First-principles data

formula; symmetry; case; theory; remark; result; observed
Mg2CdAsN; P4/mmm; -; r²SCAN; -; formation energy -0.48 eV/atom; -
LuSbO4; I41/a; -; r²SCAN; -; "density 8.26 g/cm³; energy above competing phases 60 meV/atom; cohesive energy 5.58 eV/atom"; -
B1 In2 La1 Ru2; No. 123; -; a learned potential, harmonic, on a structure that the potential relaxed and DFT didn't; -; "lowest optical phonon at Γ (negative if imaginary) by a learned potential 77 cm⁻¹; highest phonon at Γ without the LO shift by a learned potential 481 cm⁻¹; lowest phonon among the waves that double the cell (negative if imaginary) by a learned potential 16 cm⁻¹; most imaginary phonon (negative, or 0 if there is none) by a learned potential 0 cm⁻¹; top of the phonon spectrum by a learned potential 641 cm⁻¹; mean phonon frequency by a learned potential 206 cm⁻¹"; -
Bi1 Cs1 Se3 Sn1; No. 156; -; r2SCAN+rVV10; without LO-TO splitting; highest zone-center phonon frequency 178 cm-1; -
Bi5 Pd3 Sb1; No. 157; -; r2SCAN with spin-orbit coupling; -; mean spin splitting at the Fermi level in r2SCAN 133 meV; -
Rb1 Sb3 Se5; No. 62; -; r2SCAN+rVV10; -; formation energy -0.51 eV/atom; -
O12 P2 Si1 Sn5; No. 4; -; r2SCAN+rVV10; -; volume 15.0 Å³/atom; -
Ac2RuZn; Fm-3m; -; r²SCAN; -; volume 26.9 Å³/atom; -
Ca1 Ga1 Pd2; No. 225; -; PBEsol; -; formation energy -0.60 eV/atom; -
Cs2 H6 Pt1; No. 225; -; r2SCAN+D3; -; formation energy -0.47 eV/atom; -
Cs1 Pd5 Te2 Tl1; No. 123; -; r²SCAN; -; resistivity at 300 K of a square wire 8 nm wide in r2SCAN 31.3 μΩ cm; -
Mg1 Sc1 Sn1; No. 139; -; r²SCAN; -; phonon-limited resistivity at 300 K 22.2 μΩ cm; -
Ge1 Li2 Sn1; No. 123; -; isotropic Eliashberg theory in PBEsol; -; superconducting temperature by isotropic Eliashberg theory 2.3 K; -
Mo2 Te6 W1; No. 187; -; r²SCAN; -; mean electron effective mass 0.45 m_e; -
C1 Y1; No. 12; -; r2SCAN+rVV10; -; net magnetic moment 0.00 μB/atom; -
Al2 Be1 Ca1 Si1; No. 107; -; r²SCAN; -; volume 17.3 Å³/atom; -
Mg1 Nb1 Pt1; No. 216; wavelength: 633, thickness: 10; PBE; -; "chroma C* 21; share of sunlight that a flat surface absorbs 45 %; transmittance of daylight through a film 10 nm thick 21 %; width of the hyperbolic range of photon energy 0.00 eV; contrast of the reflectance between polarisations at 633 nm 0 points"; -
BiAlCl6; P-1; -; r2SCAN+rVV10; -; formation energy -1.53 eV/atom; -
F1 O2 V1; No. 33; -; r²SCAN; -; formation energy -2.64 eV/atom; -
B2 F7 K1; No. 5; -; r2SCAN+rVV10; -; formation energy -3.16 eV/atom; -
In1 Mg1 Pt1; No. 216; -; r²SCAN; -; "density 8.79 g/cm³; cohesive energy 3.94 eV/atom; states at Fermi level 0.43 per eV per atom"; -
Ca1 Cl3 Tl1; No. 62; -; r2SCAN+rVV10, an upper bound; -; "depth of the polar well 0.0 meV per atom; barrier to reversing the polarisation 0.0 meV per atom"; -
ilmenite-type ZnGeO3; R-3; -; r²SCAN; -; "density 6.26 g/cm³; energy above competing phases 10 meV/atom; cohesive energy 4.53 eV/atom"; -
Ca1 Co1 Sn3; No. 221; -; r²SCAN; -; volume 24.9 Å³/atom; -
K2 Mo4 O13; No. 168; -; r²SCAN; -; calculated band gap 2.60 eV; -
C1 I1 Lu1; No. 12; -; r2SCAN+rVV10, for the best-conducting or the mean polarisation; -; energy of the lowest plasmon for the best-conducting or the mean polarisation 2.29 eV; -
Cd1 Cs2 O2; No. 139; -; HSE06; -; net magnetic moment 0.00 μB/atom; -
dolomite CaMg(CO3)2; R-3; -; r²SCAN; -; bulk modulus 99 GPa; bulk modulus = 94.9 GPa (dolomite, ordered, single crystal, ultrasonic)
Cu1 Lu1 Se1 Te1; No. 156; -; HSE06; -; calculated band gap 1.61 eV; -
GeAsH; P3m1; -; PBEsol; -; volume 20.2 Å³/atom; -
Ca1 O6 Sn2 Zn1; No. 146; -; r²SCAN; -; "density 5.90 g/cm³; energy above competing phases 44 meV/atom; cohesive energy 4.77 eV/atom"; -
Cs3AuTe2; C2/c; -; r2SCAN+rVV10; -; energy above competing phases 8 meV/atom; -